First-principles data

Task: estimate the LC-ωPBE result for tetragonal LaTeBr (P4/nmm) (in the unit cell of LaTeCl).
Answer: calculated E$_g$ (direct) 5.258 eV

As measured, unstrained ZnTe (zinc blende, F-43m) has a highest zone-centre phonon of 177 cm⁻¹ (single crystal, 300 K, off-resonance Raman).
Q: What does DFT (r2SCAN) give for wurtzite zinc telluride ((10$\bar{1}$0) plane strained biaxially by +0.75%) (remark: without LO-TO splitting)?
A: The highest phonon wavenumber at q = 0 (without LO–TO splitting) is 176 cm⁻¹.

Q: What does hybrid DFT (HSE06) give for PdCu2Al (P4/mmm)?
A: The density of states within about 0.2 eV of the Fermi energy is 0.286 states/eV per atom and the average electron speed at the Fermi level is 9.732 10⁵ m/s.

Q: What does DFT (r2SCAN) give for monoclinic AlSi$_3$C$_3$N (Pm)?
A: The volume per atom is 10.4 Å³/atom.